First-principles data

rock salt InN / DFT (r2SCAN) / bulk elastic modulus 186 GPa; vs experimental value: bulk modulus = 170 GPa
Rh2As2TeSe (P21) / DFT (PBEsol) / bulk elastic modulus 143 GPa
NbSeSI2 (P-1) / rVV10 / bulk elastic modulus 24 GPa
TiNbWAl (P4mm) / PET-OMat-S (machine-learned potential) / bulk elastic modulus 158 GPa
Mg2CdZnTe4 (R3m) / MACE-MPA-0 (machine-learned potential) / bulk elastic modulus 37 GPa
InAlSe2 (Cc) / DFT (PBEsol) / bulk elastic modulus 27 GPa
Sb4AsTe7 (P-3m1) / rVV10 / bulk elastic modulus 37 GPa
HgS (Cmc21) / MACE-MPA-0 (machine-learned potential) / bulk elastic modulus 48 GPa; vs experimental value: HgS (α (cinnabar), P3121): bulk modulus = 19.4 GPa (298 K)
Pd8Ga2Ge (Immm) / PET-OMAD-S (machine-learned potential) / bulk elastic modulus 164 GPa
K4NaLiP2 (C2/m) / PET-OMat-S+D3(BJ) (machine-learned potential) / bulk elastic modulus 20 GPa
Ru2CoNi (R-3m) / DFT (PBEsol) / bulk elastic modulus 279 GPa
AgNbSe3 (Cmcm) / DFT (PBEsol) / bulk elastic modulus 80 GPa